| Formula | Space group | Case | Theory | Remark | Result | experiment |
|---|---|---|---|---|---|---|
| AuCu | No. 187 | - | DFT-PBEsol | - | formation energy 0.03 eV/atom | AuCu (P4/mmm): formation enthalpy -18 kJ/mol (320 K) |
| Rb₄OCl₂ | No. 139 | - | DFT-PBEsol | - | electron effective mass 0.42 m_e | - |
| TiVTa₂O₈ | No. 44 | - | DFT (r2SCAN) | - | density of states within about 0.4 eV of the Fermi level 0.291 states/eV per atom; spin polarisation near the Fermi level 88.05 %; highest zone-centre vibration of the computed cell 803.2 cm⁻¹; largest spin moment on one atom 1.959 μB; energy of mixing from TiTaO4 and VTaO4 in the I41md structure -8.861 meV/atom | - |
| Ta2O5 | Pmmn | +3% uniaxial strain along [010] | r²SCAN+rVV10 | - | computed smallest direct gap 3.380 eV | unstrained Ta2O5 (Amm2): band gap 4.0 eV (powder, diffuse reflectance) |
| CaCu₂In | No. 123 | - | GAM | - | density of states within about 0.2 eV of the Fermi level 0.419 states/eV per atom; mean Fermi velocity 7.610 10⁵ m/s; shear modulus (Hill average) 29.09 GPa; Young's modulus (Hill average) 72.87 GPa; elastic constant C11 94.44 GPa; elastic constant C12 18.03 GPa | - |
| SiO₂ | No. 82 | - | rev-vdW-DF2 | - | computed smallest direct gap 5.530 eV | SiO2 (P42/mnm): optical gap 8.75 eV (single crystal, 290 K, optical absorption threshold) |
| YSc₂InN₄ | No. 139 | - | DFT (r2SCAN) | - | electron effective mass 0.36 m_e | - |
| GaPbIO6 | P312 | - | SCAN | - | formation energy -1.16 eV/atom | - |
| Ti2PtNiSi2 | Pmn21 | - | DFT-PBEsol | - | volume 13.7 Å³/atom | - |
| ordered LiMg₀.₅Cd₀.₅ | No. 225 | - | DFT-PBEsol | - | volume 18.0 Å³/atom | - |
| Rb₂AgSb | No. 63 | - | DFT-PBEsol | doubtful | static dielectric constant 11.6 | - |
| Si₇C | No. 115 | -0.8% biaxial strain parallel to (110) | GFN1-xTB (tight binding) | - | density of states within about 0.2 eV of the Fermi level 0.038 states/eV per atom; energy relative to the unstrained cell 1.153 meV/atom; mean in-plane stress, positive in tension -1.238 GPa | - |
| VPbO₂ | No. 166 | [112̄0] axis strained uniaxially by -1% | DFT-PBEsol | - | lattice constant c 20.69 Å; density 8.466 g/cm³; mean distance to the nearest neighbour 2.137 Å; shortest distance from Pb to its first shell of neighbours 2.492 Å; longest distance from Pb to its first shell of neighbours 2.492 Å; mean transverse strain 0.470 % | - |
| Ir₃In | No. 221 | - | hybrid DFT (HSE06) | - | lowest optical phonon at the zone centre (negative if imaginary) 101.3 cm⁻¹ | - |
| TiSe₂ | No. 136 | - | PET-OMAD-S (machine-learned potential) | without LO-TO splitting | highest zone-center phonon 327 cm-1 | - |
| alpha-As2Te3 | C2/m | - | r²SCAN+D3(BJ) | - | mean distance from As to its 3 nearest neighbours 2.749 Å | - |
| S | P3221 | - | r²SCAN+D3(BJ) | - | lowest optical phonon at the zone centre (negative if imaginary) 22.62 cm⁻¹ | - |
| layered hexagonal MgMoN₂ | - | +3% (0001) biaxial strain, out-of-plane dimension fixed | DFT (LDA) | - | energy relative to the unstrained cell 37.49 meV/atom; mean in-plane stress, positive in tension 20.26 GPa | - |
| RbTlI2 | R3m | - | DFT (r2SCAN) | - | hole mass (harmonic mean over directions) 1.746 m_e | - |
| CaSb2S4 | R-3m | - | rev-vdW-DF2 | - | elastic constant C13 20.82 GPa; elastic constant C33 43.39 GPa; elastic constant C44 22.59 GPa; Poisson's ratio (Hill average) 0.238 | - |
| CuF₃ | No. 12 | -2.4% (001) biaxial strain, out-of-plane dimension fixed | HSE06+D3(BJ) | - | lowest optical phonon at the zone centre (negative if imaginary) 175.0 cm⁻¹ | - |
| ordered Na₀.₅Li₀.₅AlO₂ | No. 166 | SL with (m, n) = (1, 1) | DFT-PBEsol | - | mean electronic relative permittivity 3.039; lattice thermal conductivity across the c axis at 300 K 23.32 W/(m K); lattice thermal conductivity along the c axis at 300 K 6.449 W/(m K); long-wavelength refractive index (mean over directions) 1.743; birefringence (extraordinary less ordinary index) -0.058 | - |
| KNa2LaI6 | R3 | +1.5% biaxial strain in the (0001) plane | PET-MAD-S 1.6 (machine-learned potential) | - | volume 43.6 Å³/atom | - |
| Zr₂WNi | No. 123 | - | HSEsol | - | volume 17.1 Å³/atom | - |
| CaNiLiGa | No. 160 | - | PET-OMat-S (machine-learned potential) | - | bulk modulus 43 GPa | - |
| GeSe2 | R-3m | on the lattice of PtSe2 | r²SCAN+rVV10 | without LO-TO splitting | highest zone-center phonon 278 cm-1 | - |
| Heusler TiNi₂Ga | - | - | DFT (LDA) | without LO-TO splitting | highest zone-center phonon 261 cm-1 | - |
| MgBe₂SeS₂ | No. 9 | - | PBE0-1/3+SOC | - | volume 17.7 Å³/atom | - |
| BaSrSi | F-43m | - | DFT (LDA) | - | formation energy -0.32 eV/atom | - |
| BaSrTe2 | P4/mmm | - | PET-MAD-S 1.6 (machine-learned potential) | - | mean lattice thermal conductivity at 300 K 5.646 W/(m K); lattice thermal conductivity across the c axis at 300 K 5.777 W/(m K); lattice thermal conductivity along the c axis at 300 K 5.384 W/(m K); mean lattice thermal conductivity at 300 K with a single isotope of each element 5.749 W/(m K) | - |
| ordered MgSe₀.₅Te₀.₅ | No. 123 | - | WC | - | formation energy -1.05 eV/atom | - |
| CrB₂ | No. 166 | - | BEEF-vdW | - | formation energy -0.41 eV/atom | CrB2 (C32, hexagonal, P6/mmm): formation enthalpy -31 kcal/mol |